DFT results

r²SCAN predicts that Lu₂FeCoC₂ (space group P4₂/mcm) has a shear modulus of elasticity of 78 GPa and a Young's modulus of 196 GPa. As measured, HfO2 (P21/c) has a shear modulus of 109.2 GPa (powder, sonic resonance at room temperature). As measured, HfO2 (monoclinic, P21/c) has a Young's modulus of 240 GPa (298 K). r²SCAN gives rutile HfO2 (space group P42/mnm) a shear modulus of elasticity of 109 GPa and a Young's modulus of 281 GPa. r²SCAN predicts that MnCoB (space group Pnma) has a shear modulus of elasticity of 129 GPa and a Young's modulus of 320 GPa. r²SCAN gives Ti₂ReIr (space group P4/mmm) a shear modulus of elasticity of 125 GPa and a Young's modulus of 321 GPa. r²SCAN+rVV10 predicts that hauerite (MnS2) (space group Pa-3) has a shear modulus of elasticity of 41 GPa and a Young's modulus of 102 GPa. r²SCAN+U+rVV10 predicts that NaMn₃O₆ (space group Cmcm) has a shear modulus of elasticity of 41 GPa and a Young's modulus of 104 GPa. r²SCAN+D4 gives Li₂CdGe (space group F4̄3m) a shear modulus of elasticity of 35 GPa and a Young's modulus of 85 GPa. r²SCAN gives TiMo₆Mn (space group R3̄m) a shear modulus of elasticity of 94 GPa and a Young's modulus of 246 GPa. r²SCAN predicts that AgBBr₄ (space group I4̄) has a shear modulus of elasticity of 5 GPa and a Young's modulus of 12 GPa. r²SCAN gives Nb₃N (space group C222₁) a shear modulus of elasticity of 81 GPa and a Young's modulus of 216 GPa. r²SCAN+U gives Mn₂GeO₅ (space group C2/c) a shear modulus of elasticity of 60 GPa and a Young's modulus of 159 GPa. r²SCAN predicts that NbWO4 (space group P21) has a shear modulus of elasticity of 117 GPa and a Young's modulus of 307 GPa. r²SCAN predicts that VMnCoGa (space group F4̄3m) has a shear modulus of elasticity of 88 GPa and a Young's modulus of 199 GPa. PBEsol predicts that Mo₃CrRh₁₁Pt (space group Amm2) has a shear modulus of elasticity of 142 GPa and a Young's modulus of 366 GPa. r²SCAN predicts that V₁₂Mo₃C₁₄ (space group P6₃/mcm) has a shear modulus of elasticity of 219 GPa and a Young's modulus of 527 GPa. r²SCAN predicts that K₂RhO₃ (space group Immm) has a shear modulus of elasticity of 27 GPa and a Young's modulus of 70 GPa. r²SCAN+rVV10 predicts that LiCdIn₃Bi₄ (space group P4̄3m) has a shear modulus of elasticity of 15 GPa and a Young's modulus of 40 GPa. r²SCAN predicts that CaPtAl2 (space group Cmcm) has a shear modulus of elasticity of 46 GPa and a Young's modulus of 112 GPa. r²SCAN+U gives La₂CuGaO₆ (space group R32) a shear modulus of elasticity of 78 GPa and a Young's modulus of 204 GPa. r²SCAN gives VCoAl₂ (space group P4/mmm) a shear modulus of elasticity of 104 GPa and a Young's modulus of 256 GPa. r²SCAN predicts that L10 PtCd has a shear modulus of elasticity of 53.8 GPa and a Young's modulus of 145 GPa. r²SCAN gives Ru₄B₅ (space group P6₃/mmc) a shear modulus of elasticity of 189 GPa and a Young's modulus of 473 GPa. r²SCAN gives YAl3N4 (space group Cm) a shear modulus of elasticity of 64 GPa and a Young's modulus of 171 GPa. r²SCAN gives Be₄NiO₅ (space group R3m) a shear modulus of elasticity of 95 GPa and a Young's modulus of 248 GPa. r²SCAN gives Co₃Al (space group P4/mmm) a shear modulus of elasticity of 98 GPa and a Young's modulus of 249 GPa. r²SCAN gives KGd₄H₃Br₈ (space group Pmm2) a shear modulus of elasticity of 12 GPa and a Young's modulus of 29 GPa. r²SCAN gives BiInO4 (space group P21/c) a shear modulus of elasticity of 67 GPa and a Young's modulus of 175 GPa. r²SCAN+U gives FeTiO₃F (space group P4₁) a shear modulus of elasticity of 78 GPa and a Young's modulus of 204 GPa. r²SCAN gives K₂CuMn₂(SH)S₃ (space group Cm) a shear modulus of elasticity of 11 GPa and a Young's modulus of 29 GPa. r²SCAN gives ZnGa₂GeP₄ (space group I4̄) a shear modulus of elasticity of 57 GPa and a Young's modulus of 139 GPa. r²SCAN+U predicts that InV₃O₈ (space group C2) has a shear modulus of elasticity of 51 GPa and a Young's modulus of 129 GPa. r²SCAN gives lanthanum aluminium oxide (space group P2₁/m) a shear modulus of elasticity of 61 GPa and a Young's modulus of 157 GPa.